In the lab, NaMnF3 (Pnma) shows a = 5.747, b = 8.004, c = 5.548 Å (diffraction, on the paper's own axes). With r2SCAN, we obtain for sodium manganese trifluoride (Pnma, orthorhombic) a lattice parameter a of 5.737 Å, a lattice parameter b of 7.936 Å and a lattice parameter c of 5.493 Å. Measurements on TiYO3 (Pnma) find a = 5.69, b = 7.583, c = 5.318 Å (orthorhombic perovskite (GdFeO3-type), single crystal, 20 K, Pnma setting, synchrotron single-crystal X-ray diffraction, on the paper's own axes). Calculations on perovskite TiYO₃ (Pnma, orthorhombic) with HSE06+D3 yield a lattice parameter a of 5.674 Å, a lattice parameter b of 7.503 Å and a lattice parameter c of 5.259 Å. In experiments on CeB4 (P4/mbm), a = 7.198, c = 4.085 Å (D1_e (ThB4 type)). Calculations on CeB4 (P4/mbm) with r2SCAN yield a lattice parameter a of 7.179 Å and a lattice parameter c of 4.075 Å. Measurements on NdB6 (Pm-3m) find a = 4.11 Å (CaB6 type (D21)). Calculations on neodymium hexaboride (Pm3̄m, cubic) with rev-vdW-DF2 yield a lattice parameter a of 4.123 Å. Experiment gives Bi2S3 (Pnma) a = 11.269, b = 3.972, c = 11.129 Å (diffraction, on the paper's own axes). With PBE+D3, we obtain for bismuthinite (Bi2S3) (Pnma) a lattice parameter a of 11.134 Å, a lattice parameter b of 3.980 Å and a lattice parameter c of 10.966 Å. Calculations on potassium triborate (P2₁/c, monoclinic) with r2SCAN yield a lattice parameter a of 9.299 Å, a lattice parameter b of 6.649 Å, a lattice parameter c of 21.120 Å and a lattice parameter β of 94.39 deg. Calculations on Ti₃Nd₂BaO₁₀ (P2₁/m, monoclinic) with B3LYP (remark: it relaxed far from the starting structure) yield a lattice parameter a of 7.721 Å, a lattice parameter b of 7.652 Å, a lattice parameter c of 14.758 Å and a lattice parameter β of 97.71 deg. In experiments on Rh2O3 (R-3c), a = 5.11, c = 13.83 Å (D5_1 type (corundum)). Calculations on corundum-type rhodium sesquioxide with HSE06 yield a lattice parameter a of 5.104 Å and a lattice parameter c of 13.849 Å. When Bi2ZnB2O7 (Pba2) is measured, a = 10.823, b = 11.016, c = 4.884 Å (293 K, diffraction, on the paper's own axes). Calculations on Bi2ZnB2O7 (Pba2) with r²SCAN0 yield a lattice parameter a of 10.777 Å, a lattice parameter b of 10.994 Å and a lattice parameter c of 4.867 Å. Measurements on CoTi (Pm-3m) find a = 2.995 Å (CsCl type). With OFR2, we obtain for B2 CoTi (Pm3̄m, cubic) a lattice parameter a of 2.969 Å. With optB86b-vdW, we obtain for erbium(III) chloride (C2/m, monoclinic) a lattice parameter a of 6.740 Å, a lattice parameter b of 11.637 Å, a lattice parameter c of 6.339 Å and a lattice parameter β of 110.75 deg. Experiment gives CsDyZnTe3 (Cmcm) a = 4.384, b = 16.709, c = 11.619 Å (153 K, diffraction, on the paper's own axes). Calculations on CsDyZnTe3 (Cmcm) with B3LYP yield a lattice parameter a of 4.523 Å, a lattice parameter b of 17.601 Å and a lattice parameter c of 11.953 Å. Experimentally, V4GaS8 (F-43m) has a = 9.661 Å (300 K, X-ray powder diffraction). With r2SCAN, we obtain for cubic V₄GaS₈ a lattice parameter a of 9.703 Å. As measured, RhCeAs (Pnma) has a = 7.535, b = 4.308, c = 7.365 Å (diffraction, on the paper's own axes). With optB88-vdW, we obtain for RhCeAs (Pnma, orthorhombic) a lattice parameter a of 7.593 Å, a lattice parameter b of 4.409 Å and a lattice parameter c of 7.288 Å. Experiment gives RbBO2 (R-3c) a = 13.157, c = 7.743 Å (293 K, diffraction). With PBE0, we obtain for rubidium metaborate (R3̄c, rhombohedral) a lattice parameter a of 13.195 Å and a lattice parameter c of 7.922 Å. Experiment gives Ru4CeP12 (Im-3) a = 8.038 Å (filled skutterudite). Calculations on Ru₄CeP₁₂ (Im3̄, cubic) with BLYP yield a lattice parameter a of 8.245 Å. In experiments on SnNb2O6 (C2/c), a = 17.12 Å (film, 20 nm, X-ray diffraction, on the paper's own axes). Calculations on tin niobate (C2/c, monoclinic) with HSE06 yield a lattice parameter a of 17.147 Å, a lattice parameter b of 4.873 Å and a lattice parameter β of 91.72 deg. In experiments on Fe2Gd (Fd-3m), a = 7.36 Å (degassed in ultrahigh vacuum at about 950 C). With LAK, we obtain for cubic Laves phase Fe₂Gd a lattice parameter a of 7.603 Å. In experiments on BPO4 (I-4), a = 4.341, c = 6.637 Å (tetragonal, ordered low-cristobalite superstructure, powder X-ray diffraction). Calculations on cristobalite-type boron phosphate (I4̄, tetragonal) with BLYP yield a lattice parameter a of 4.491 Å and a lattice parameter c of 6.741 Å. Calculations on AgPd(IO3)3 (P-1) with PBE (remark: it relaxed far from the starting structure) yield a lattice parameter a of 7.488 Å, a lattice parameter b of 8.911 Å, a lattice parameter c of 8.198 Å, a unit-cell parameter α of 65.83 deg, a lattice parameter β of 81.86 deg and an angle between the a and b axes of 88.71 deg. Measurements on Yb (Fm-3m) find a = 5.46 Å (fcc, 298 K). Calculations on ytterbium (Fm3̄m, cubic) with OFR2 yield a lattice parameter a of 5.104 Å. Experiment gives Zn2Te3O8 (C2/c) a = 12.681, b = 5.2, c = 11.786 Å (single crystal, single-crystal X-ray diffraction, on the paper's own axes). With RPBE, we obtain for Zn2Te3O8 (C2/c) (remark: it relaxed far from the starting structure) a lattice parameter a of 14.840 Å, a lattice parameter b of 5.188 Å, a lattice parameter c of 13.360 Å and a lattice parameter β of 100.73 deg. Measurements on OsSe2 (Pa-3) find a = 5.945 Å (pyrite type). With PBE0, we obtain for pyrite-type osmium diselenide a lattice parameter a of 5.941 Å. In experiments on La (P63/mmc), a = 3.754 Å (α hcp, 298 K). Calculations on dhcp La (P63/mmc) with LDA yield a lattice parameter a of 3.595 Å and a lattice parameter c of 11.507 Å. Experimentally, TlBiS2 (R-3m) has a = 4.15 Å (rhombohedral). Calculations on thallium bismuth sulfide (R3̄m, rhombohedral) with LDA yield a lattice parameter a of 4.052 Å and a lattice parameter c of 21.301 Å. Experimentally, RbY(TeO3)2 (Pnma) has a = 13.728, b = 6.041, c = 8.632 Å (298 K, diffraction, on the paper's own axes). With revTPSS, we obtain for RbY(TeO3)2 (Pnma) a lattice parameter a of 13.729 Å, a lattice parameter b of 6.069 Å and a lattice parameter c of 8.925 Å. As measured, MnRh2Ge (Fm-3m) has a = 6.03 Å (L2_1 Heusler). With r²SCAN0, we obtain for Heusler MnRh₂Ge (Fm3̄m, cubic) a lattice parameter a of 6.017 Å. Experimentally, La2O3 (Ia-3) has a = 11.42 Å. Calculations on bixbyite lanthanum(III) oxide with PBEsol yield a lattice parameter a of 11.281 Å. Experiment gives HgIn2Se4 (I-4) a = 5.764, c = 11.8 Å. Calculations on defect chalcopyrite mercury indium selenide with BEEF-vdW yield a lattice parameter a of 6.074 Å and a lattice parameter c of 11.851 Å. Experiment gives BaMn2As2 (I4/mmm) a = 4.163, c = 13.448 Å (ThCr2Si2-type tetragonal, powder X-ray diffraction). Calculations on barium manganese arsenide (I4/mmm, tetragonal) with B3LYP yield a lattice parameter a of 4.260 Å and a lattice parameter c of 13.882 Å. Experiment gives NiY (Pnma) a = 7.12 Å (single crystal, single-crystal rotation and Weissenberg X-ray photographs, on the paper's own axes). Calculations on FeB-type NiY with HSE06 yield a lattice parameter a of 6.914 Å, a lattice parameter b of 4.315 Å and a lattice parameter c of 5.347 Å. Experiment gives BaH2 (Pnma) a = 6.782, b = 4.16, c = 7.843 Å (orthorhombic cotunnite-type, 298 K, Pnma setting, neutron powder diffraction, on the paper's own axes). With rev-vdW-DF2, we obtain for BaH2 (Pnma) a lattice parameter a of 6.742 Å, a lattice parameter b of 4.119 Å and a lattice parameter c of 7.817 Å.